Measurements on unstrained CuO (C2/c) find a volume of 10.11 Å³/atom (diffraction). Within CHGNet 0.3.0 (machine-learned potential), CuO (space group P42/mmc) (-1.2% uniaxial strain along [001]) is found to have a volume of 11.1 Å³ per atom.
Experimentally, LaB6 (Pm-3m) at ambient pressure has a volume of 10.26 Å³/atom (diffraction). Within DFT (PBEsol), LaB6 (space group Pm-3m) (at 2.5 GPa) is found to have a volume of 9.9 Å³ per atom.
orthorhombic Lu2In3Zn3 (space group Pmm2) was studied in WC, where its volume equals 19.9 Å³ per atom.
Within DFT (PBEsol), trigonal Zn2SSe (space group P3m1) (at 2 GPa) is found to have a volume of 20.3 Å³ per atom.
hexagonal MoReS2Te2 (space group P-6m2) (at 6 GPa) was studied in PBE+D3(BJ), where its volume equals 19.0 Å³ per atom.
Within SevenNet-0 (machine-learned potential), Al8C3Si3 (space group C2/m) (remark: doubtful: it relaxed to a cell whose proportions differ from the given one's by over 8%) is found to have a volume of 15.5 Å³ per atom.
defect chalcopyrite HgGa2Te4 (space group I-4) was studied in DFT (LDA), where its volume equals 30.7 Å³ per atom.
Within DFT (PBE), InGa3Sb4 (space group R3m) is found to have a volume of 32.0 Å³ per atom.
tetragonal TaMoCo6 (space group P4/mmm) (+3% biaxial strain in the (001) plane) was studied in EAM (force field), where its volume equals 12.3 Å³ per atom.
Within MACE-MPA-0 (machine-learned potential), monoclinic CuIn2Sn2 (space group C2/c) is found to have a volume of 24.1 Å³ per atom.
In experiments on ScAlO3 (Pnma), the volume is 9.30 Å³/atom (293 K, diffraction). rhombohedral ScAlO3 (space group R3m) was studied in MACE-MPA-0+D3(BJ) (machine-learned potential), where its volume equals 11.0 Å³ per atom.
Experimentally, HfSiO4 (I41/amd) has a volume of 10.73 Å³/atom (diffraction). orthorhombic HfSiO4 (space group Ima2) was studied in DFT (PBE), where its volume equals 25.4 Å³ per atom.
Within MACE-MPA-0 (machine-learned potential), tetragonal Ca2MgPbGe2 (space group P-4m2) (+1.2% biaxial strain in the (110) plane) is found to have a volume of 28.6 Å³ per atom.
Experiment gives unstrained AlCu (C2/m) a volume of 14.03 Å³/atom (diffraction). Within PET-OMAD-S (machine-learned potential), rhombohedral AlCu (space group R-3m) (+1% uniaxial strain along [0001]) is found to have a volume of 13.4 Å³ per atom.
Experiment gives unstrained Ca3SbN (Pm-3m) a volume of 22.87 Å³/atom (diffraction). Ca3SbN (space group Pm-3m) (+2% uniaxial strain along [110]) was studied in DFT (PBE), where its volume equals 23.6 Å³ per atom.
In the lab, ZnO (P63mc) shows a volume of 11.90 Å³/atom (293 K, diffraction). Within PBE+D3(BJ), rock salt ZnO (space group Fm-3m) is found to have a volume of 10.0 Å³ per atom.
orthorhombic TiTaN2O (space group Fmmm) was studied in DFT (PBEsol), where its volume equals 11.3 Å³ per atom.
Within DFT (PBE), monoclinic Ir3Co2Al5 (space group C2/m) is found to have a volume of 13.0 Å³ per atom.
Within PET-OMat-S (machine-learned potential), Sc2AlBi3 (space group P-6m2) (remark: doubtful: it relaxed to a cell whose proportions differ from the given one's by over 8%) is found to have a volume of 28.3 Å³ per atom.
Within PBE+U, triclinic Cs4FeO3 (space group P-1) is found to have a volume of 28.2 Å³ per atom.
orthorhombic Al4PAs2Sb (space group Pmm2) (+1.6% uniaxial strain along [100]) was studied in DFT (PBE), where its volume equals 24.5 Å³ per atom.
Within PBE+D3(BJ), SbB3N4 (space group Pmm2) is found to have a volume of 12.8 Å³ per atom.
Within EAM (force field), orthorhombic PtNi2Al3 (space group Fmm2) is found to have a volume of 14.5 Å³ per atom.
rhombohedral Ga3AlO6 (space group R3) (-0.8% biaxial strain in the (0001) plane) was studied in GFN1-xTB (tight binding), where its volume equals 10.2 Å³ per atom.
PdPt2 (space group P-3m1) was studied in PET-OMat-S (machine-learned potential), where its volume equals 15.5 Å³ per atom.
AgPd (space group P3m1) was studied in DFT (PBE), where its volume equals 16.4 Å³ per atom.
Within rev-vdW-DF2, hexagonal GeC (space group P6_3/mmc) (started as NiAs type) is found to have a volume of 10.7 Å³ per atom.
When Ni3Sb (Pmmn) is measured, the volume is 13.02 Å³/atom (diffraction). Within DFT (PBE), cubic Ni3Sb (space group Pm-3m) is found to have a volume of 13.0 Å³ per atom.
tetragonal Ni2Cu3Al3 (space group P4mm) was studied in DFT (PBEsol), where its volume equals 12.2 Å³ per atom.
Within DFT (PBEsol), orthorhombic BaSrZr2O6 (space group Imm2) is found to have a volume of 14.2 Å³ per atom.
orthorhombic W2Ti2Si3Ge (space group Pmm2) (-2% biaxial strain in the (010) plane) was studied in PET-OMat-S (machine-learned potential), where its volume equals 14.6 Å³ per atom.
Experimentally, SiO2 (P3221) has a volume of 12.56 Å³/atom (diffraction). Within BKS (force field), monoclinic SiO2 (space group C2) is found to have a volume of 17.6 Å³ per atom.